Calculated properties

Calculations on Hf1 Mo2 N4 W1 (space group #10) with PBE yield a smallest first-neighbour distance of nitrogen of 2.182 Å and a first-shell N bond distance (max.) of 2.246 Å.

With PBEsol, we obtain for Cs4 S4 Sn1 (space group #215) (+3.6% biaxial strain in (001), no Poisson relaxation) a lowest Γ-point phonon frequency excluding acoustic modes (imaginary reported as negative) of 21.14 cm^-1, a one-third of the trace of the high-frequency dielectric tensor of 3.669, a long-wavelength index of refraction (isotropic average) of 1.915 and an extraordinary minus ordinary refractive index of 0.028.

Calculations on C7 Ge1 Si6 (space group #119) with PET-OMat-S (machine-learned potential) (remark: without LO-TO splitting) yield a highest optical phonon frequency at Γ of 917 cm^-1.

Calculations on Al6PAs2Sb3 (space group P3m1) (+2.25% biaxial strain in the (0001) plane) with r2SCAN yield an orientationally averaged effective hole mass (harmonic average) of 0.280 m0, a strain energy of 11.12 meV atom⁻¹ and a mean in-plane stress (negative in compression) of 2.984 GPa.

With LDA, we obtain for 2H-MoTe2 (space group P63/mmc) (-1% biaxial strain in the (0001) plane) a lowest Γ-point phonon frequency excluding acoustic modes (imaginary reported as negative) of 26.34 cm^-1.

With MACE-MPA-0 (machine-learned potential), we obtain for O4 Ta1 Y1 (space group #115) a volume per atom of 11.7 Å3/atom. As measured, O4 Ta1 Y1 (P2/c) has a volume of 12.21 Å³/atom (diffraction).

With PET-OMat-S (machine-learned potential), we obtain for PbHg4S5 (space group Imm2) (-2% biaxial strain in the (100) plane) a volume per atom of 28.2 Å3/atom.

With MACE-MPA-0 (machine-learned potential), we obtain for Nb1 S6 Sb1 Sr1 (space group #149) a shear modulus (VRH average) of 10.59 GPa, a modulus of elasticity (Hill average) of 29.27 GPa, a stiffness matrix element C11 of 79.51 GPa, a stiffness matrix element C12 of 46.82 GPa, a stiffness matrix element C13 of 27.89 GPa and a stiffness matrix element C33 of 41.13 GPa.

Calculations on Hg2 La1 (space group #191) with PET-OMat-S (machine-learned potential) yield a volume per atom of 27.1 Å3/atom. Measurements on it find a volume of 25.83 Å³/atom (diffraction).

Calculations on Bi2 S1 Te2 (space group #166) (biaxially strained by +1.6% in the (0001) plane) with PBE+D3(BJ) yield a cell parameter a of 4.310 Å, a cell parameter along the c axis of 28.76 Å, a mass per unit volume of 7.593 g/cm³, a mean nearest-neighbour (NN) spacing of 3.021 Å, a smallest first-neighbour distance of bismuth of 3.003 Å and a first-shell Bi bond distance (max.) of 3.048 Å. Measurements on unstrained Bi2 S1 Te2 (tetradymite, R-3m) find a = 4.238, c = 29.589 Å and a density of 7.4 g/cm³ (specific gravity of mineral).

With MACE-MPA-0 (machine-learned potential), we obtain for Ba1 Ca1 Ge2 Zn2 (space group #187) a K0 of 44 GPa.

With PW91, we obtain for wurtzite SiGe (under uniaxial strain of +2% in the [1-100] direction) (remark: without LO-TO splitting) a highest optical phonon frequency at Γ of 394 cm^-1. As measured, Si0.5Ge0.5 (diamond-type random alloy, Fd-3m) has a highest zone-centre phonon of 490 cm⁻¹ (film, 300 K, Raman scattering).